First-principles data

According to AM05, BaMnSb2 [I4/mmm] (uniaxial strain ε = +0.75% along [110]) has a maximum atom-resolved spin moment of 4.081 Bohr magnetons. Measurements on BaMnSb2 (I4/mmm) find an ordered moment of 3.95 μB (for Mn, at 4 K, by neutron diffraction, on a single crystal). According to HSE06 hybrid DFT, a sheet of Ge2MoCrS6 (remark: not the ground state; doubtful) has a maximum atom-resolved spin moment of 3.057 Bohr magnetons. At the HSE06 hybrid DFT level, NiVAsO6 [Cc] shows a maximum atom-resolved spin moment of 1.695 Bohr magnetons. According to DFT (PBEsol), CuCrO2 [C2/m] (uniaxial strain ε = +0.8% along [001]) has a maximum atom-resolved spin moment of 2.655 Bohr magnetons, an E(ε) − E(0) of 0.346 meV per atom and a stress along the uniaxial loading direction (positive for tension) of 1.733 GPa. As measured, unstrained CuCrO2 (R-3m) has an ordered moment of 2.8 μB (single crystal, for Cr, 5 K, neutron diffraction).